Simulation summary

tetragonal GaAl$_{6}$BN$_{8}$ (P$\bar{4}$m2, tetragonal), (001) plane strained biaxially by +2%, remaining dimensions unchanged
functional: r²SCAN
mean distance to the nearest neighbour: 1.825 Å
shortest distance from Ga to its first shell of neighbours: 1.974 Å
longest distance from Ga to its first shell of neighbours: 1.974 Å

CsRbLi2Hg2Te4 (Cmm2)
functional: r²SCAN
lowest optical phonon at the zone centre (negative if imaginary): 25.02 cm⁻¹
mean electronic relative permittivity: 5.032
long-wavelength refractive index (mean over directions): 2.243

cubic Mn$_{3}$Cu (Pm$\bar{3}$m, cubic)
functional: rMS-RPBEl
remark: doubtful: the run may have ended in a false, metastable or unconverged electronic or spin state
volume: 10.8 Å³ per atom

SrNbP2O8 (C2/m)
functional: PET-OMat-S (machine-learned potential)
shear modulus (Hill average): 39.09 GPa
Young's modulus (Hill average): 97.73 GPa
Poisson's ratio (Hill average): 0.250
longitudinal speed of sound in a polycrystal: 5.717 km/s
transverse speed of sound in a polycrystal: 3.300 km/s
elastic Debye temperature: 449.6 K

Ba2Y2O5 (C2/m), -3% uniaxial strain along [100]
functional: r²SCAN
lowest optical phonon at the zone centre (negative if imaginary): 87.51 cm⁻¹
mean electronic relative permittivity: 3.936
long-wavelength refractive index (mean over directions): 1.984

triclinic ordered AgHg$_{2}$BSe$_{1.5}$S$_{2.5}$ (P1, triclinic)
functional: r²SCAN
electron effective mass: 0.10 electron masses

tetragonal Si$_{7}$C (P$\bar{4}$m2, tetragonal), at p = 5 GPa
functional: r²SCAN
lattice constant a: 3.598 Å
lattice constant c: 10.29 Å
density: 2.600 g/cm³
mean distance to the nearest neighbour: 2.185 Å
shortest distance from C to its first shell of neighbours: 2.041 Å
longest distance from C to its first shell of neighbours: 2.041 Å

In2Ga2As3Sb (P3m1)
functional: PET-OMat-S (machine-learned potential)
elastic constant C44: 22.28 GPa
Poisson's ratio (Hill average): 0.282
Vickers hardness (empirical estimate): 3.611 GPa
longitudinal speed of sound in a polycrystal: 3.878 km/s
transverse speed of sound in a polycrystal: 2.137 km/s
elastic Debye temperature: 232.5 K

ZrSiC2 (R3m)
functional: CHGNet 0.3.0 (machine-learned potential)
remark: without LO-TO splitting
highest zone-center phonon: 840 cm⁻¹

orthorhombic ordered SrSe$_{0.8}$Te$_{0.2}$ (Immm, orthorhombic)
functional: optB88-vdW
volume: 32.0 Å³ per atom

orthorhombic B$_{3}$AlN$_{3}$As (Amm2, orthorhombic), at p = 1.5 GPa
functional: HSE
remark: without LO-TO splitting
highest zone-center phonon: 1276 cm⁻¹

tetragonal Rb$_{2}$ScCl$_{5}$ (P4/mmm, tetragonal), with the lattice vectors of Cs$_{2}$ScCl$_{5}$
functional: N12-SX
theoretical smallest direct gap: 5.071 eV

orthorhombic NbMo$_{2}$ (Cmmm, orthorhombic)
functional: PET-OMAD-S (machine-learned potential)
formation energy: -0.09 eV per atom

Sr3ZnGe3Si2 (P-62m)
functional: MACE-MPA-0 (machine-learned potential)
formation energy: -0.30 eV per atom

zinc-blende lanthanum nitride
functional: HSE
volume: 21.9 Å³ per atom
lab value: LaN (Fm-3m): volume = 18.62 Å³/atom (diffraction)

ReMo2S5Te (Cm)
functional: rVV10
remark: doubtful: the cell and its end members may not have kept one structure
energy of mixing from Mo3S5Te and Re3S5Te in the Cm structure: 7.068 meV/atom